Calculated properties

Crystal & Space group & Case & experimental value & Method & Remark & Result \\
\hline
hexagonal cadmium monosulfide (11-20) surface & - & 6.3 Å slab & CdS (P63mc): ionisation energy 7.21 eV & DFT-PBE & - & ionisation energy 6.08 eV \\
monoclinic Sc3In2AlN6 & C2/m & - & - & DFT-PBEsol & doubtful & harmonic average of the effective mass of holes over crystal directions 0.696 m₀ \\
Hf2PtNiGe2 & R3m & (11-20) surface, 6.3 Å film & - & DFT-PBEsol & - & workfunction 4.31 eV \\
tetragonal CsFe2As2 & I4/mmm & - & - & DFT-PBEsol & - & density of states within about 0.2 eV of the Fermi energy 0.808 states/eV per atom; electron spin polarization in an energy window around E_F -65.14 %; maximum local spin moment 0.930 μ_B \\
hexagonal Pt2Si3 (0001) surface & P63/mmc & 18.0 Å slab & - & DFT-PBEsol & - & workfunction 4.33 eV \\
trigonal GeSi5 & P3m1 & - & - & HSE06@PBE & - & calculated band gap E_g 1.15 eV \\
Ru3Pt & Imm2 & (100) surface, 5.4 Å film & - & DFT (LDA) & doubtful: it includes the strain energy of another functional's geometry & γ_surf 3.59 J/m^2 \\
SnSi2CGe2 & I-4m2 & - & - & PET-OMAD-S (machine-learned potential) & without LO-TO splitting & highest optical phonon frequency at Γ 532 cm^-1 \\
Cd2Ni5Zn5 & P-3m1 & - & - & PBE+rVV10L & - & density of states within about 0.4 eV of the Fermi energy 0.638 states/eV per atom \\
rhombohedral InGaS3 & R32 & neutral native sulfur interstitial, 30-atom supercell, elemental reference states & - & PET-MAD-S 1.6 (machine-learned potential) & - & formation enthalpy 1.48 eV \\
rhombohedral ordered InTe0.5Se0.5 & R3m & nanosheet, layer number N = 1 & - & HSE06@PBE & doubtful & ionisation energy 5.65 eV \\
InGa5P5As & P3m1 & neutral Ga-on-As antisite, 48-atom cell, from the pure elements & - & DFT-PBE & doubtful & formation enthalpy 1.59 eV \\
tetragonal Nb4CrN5 (0 0 1) surface & I4/mmm & 11.0 Å slab & - & vdW-DF-cx & not the ground state & density of states within about 0.2 eV of the Fermi energy 0.490 states/eV per atom; electron spin polarization in an energy window around E_F 22.89 %; maximum local spin moment 2.613 μ_B \\
MgCdTe2 & P3m1 & (11-20) surface, 4.6 Å film & - & DFT-PBE & - & γ_surf 0.20 J/m^2 \\
orthorhombic ZnCdHg8S10 & C222 & - & - & DFT-PBE & - & density 6.676 g cm⁻³; mean nearest-neighbour distance 2.538 Å; lattice parameter a 5.934 Å; cell parameter along the b axis 29.71 Å; lattice parameter c 5.934 Å; Cd–neighbour distance averaged over the 4 closest atoms 2.585 Å \\
rhombohedral silver antimony ditelluride (AgSbTe2) & R-3m & - & - & DFT-r2SCAN & - & density of states within about 0.2 eV of the Fermi energy 0.192 states/eV per atom; mean Fermi velocity ⟨v_F⟩ 5.943 10⁵ m/s \\
face-centered cubic elemental rhodium (0 0 1) surface & - & 20.9 Å slab & - & DFT-PBEsol & - & density of states within about 0.2 eV of the Fermi energy 1.371 states/eV per atom \\
bcc columbium (1 1 1) surface & - & 4.8 Å slab & Nb (Im-3m): mean surface energy 2.1 J/m² (high temperature, near melting point) & DFT-PBE & - & γ_surf 2.39 J/m^2 \\
trigonal HfSnSe4 & P-3m1 & iodine-for-selenium substitution (next to 3 Hf), substitution level 1/16 & - & r2SCAN+D3(BJ) & - & energy of substitution 0.54 eV \\
In4Ga2Se5S & - & nanosheet & - & HSE06@PBE & - & calculated widest band gap in the vicinity of the Fermi level 2.513 eV; calculated highest occupied to lowest unoccupied eigenvalue gap 2.513 eV \\
Hg2SSe & P3m1 & neutral Se vacancy, under -3% of biaxial strain in the (0001) plane, 36-atom cell & - & DFT-HSE06 & - & calculated widest band gap in the vicinity of the Fermi level 1.018 eV; calculated highest occupied to lowest unoccupied eigenvalue gap 1.018 eV \\
GeBi4Te7 & P-3m1 & I substituting for Te (site 2 of 4), 1 in 21 & undoped GeBi4Te7 (P-3m1): band gap 0.22 eV (0 K, intrinsic conductivity against temperature) & optB88-vdW & - & calculated widest band gap in the vicinity of the Fermi level 0.362 eV; calculated highest occupied to lowest unoccupied eigenvalue gap 0.000 eV \\
Sn3SSe5 & - & neutral selenium vacancy (site 1 of 5) in a sheet, 27-atom supercell, elemental reference states & - & PET-OMat-S (machine-learned potential) & - & formation enthalpy 1.13 eV \\
GeSb4Te4 & P-3m1 & - & - & DFT-HSE06 & - & calculated highest occupied to lowest unoccupied eigenvalue gap 0.076 eV \\
Sc4Ir7Si6 & Im-3m & neutral Ir vacancy (6-fold site), 34-atom cell, from the pure elements & - & LAK & doubtful: it includes the strain energy of another functional's geometry & formation enthalpy 6.15 eV \\
triclinic InGaAlSb3 & P1 & neutral indium vacancy (site 2 of 2), 24-atom supercell, elemental reference states & - & DFT-PBEsol & doubtful & formation enthalpy 2.02 eV \\
β-trigermanium tetranitride (0001) surface & P63/m & 7.7 Å slab & - & PBE0@PBE & - & calculated band gap E_g 2.70 eV \\
rhombohedral ordered In0.4Ga0.6N & R3m & neutral nitrogen vacancy (site 5 of 5), cell size N_atoms = 30 & In0.4Ga0.6N (alloy, P63mc): band gap 2.05 eV (film, optical transmission) & DFT (LDA) & - & calculated widest band gap in the vicinity of the Fermi level 0.636 eV; calculated highest occupied to lowest unoccupied eigenvalue gap 0.000 eV \\
orthorhombic PtPdSi2 (1 0 0) surface & Pmn21 & 5.3 Å slab & - & DFT-PBE & - & workfunction 4.74 eV \\
rhombohedral Sc2YInO6 & R3 & - & - & DFT (LDA) & - & transverse elastic wave velocity in the polycrystal 3.723 km/s; elastic Debye temperature θ_D 540.0 K \\
trigonal TaNbC (11-20) surface & P3m1 & 4.7 Å slab & - & DFT-PBE & - & mean nearest-neighbour distance 2.106 Å; distance between the top and bottom atomic planes of the slab 3.003 Å; minimum interatomic distance 2.073 Å \\
monoclinic Sc2TaNbO8 & Cm & - & - & DFT (LDA) & - & average electron effective mass 1.01 m₀ \\